We ran WC on NbMoPt6 in #187 (+2% strain applied along the [0001] axis) and found that its density of states within about 0.2 eV of the Fermi level is 0.556 states/eV per atom.

As measured, Ir (Fm-3m) has a shear modulus of 209 GPa (polycrystal, 298 K), a Young's modulus of 517 GPa (polycrystal, annealed), a C11 of 580 GPa (single crystal, 300 K) and a C12 of 242 GPa (single crystal, 300 K). We ran GGA-PBE on fcc Ir in Fm-3m and found that its density of states within about 0.2 eV of the Fermi level is 0.940 states/eV per atom, its mean Fermi velocity is 7.755 10⁵ m/s, its shear modulus (Hill average) is 223.1 GPa, its Young's modulus (Hill average) is 551.9 GPa, its elastic constant C11 is 586.7 GPa and its elastic constant C12 is 231.0 GPa.

When RuIr2Ni3Si3 in Amm2 is calculated with RPBE, the density of states within about 0.2 eV of the Fermi level is 0.505 states/eV per atom.

We ran r2SCAN+rVV10 on WPCl in P-6m2 and found that its density of states within about 0.2 eV of the Fermi level is 0.589 states/eV per atom.

When fluorite-type cobalt disilicide in #225 (ε = +2.4% along [111], all other strain components zero) is calculated with DFT-LDA, the density of states within about 0.2 eV of the Fermi level is 0.342 states/eV per atom, the mean Fermi velocity is 7.448 10⁵ m/s, the energy relative to the unstrained cell is 7.123 meV/atom and the uniaxial stress, positive in tension is 7.466 GPa.

When TiPtNi2Si4 in #6 ((001) plane strained biaxially by +0.8%) is calculated with GGA-PBE, the density of states within about 0.2 eV of the Fermi level is 0.347 states/eV per atom, the energy relative to the unstrained cell is 0.998 meV/atom and the mean in-plane stress, positive in tension is 1.370 GPa.

When TiVW2 in #10 is calculated with optB86b-vdW, the density of states within about 0.2 eV of the Fermi level is 1.236 states/eV per atom.

We ran r2SCAN meta-GGA on a free-standing 2D crystal of PdNb2S4Se2 and found that its density of states within about 0.2 eV of the Fermi level is 0.147 states/eV per atom.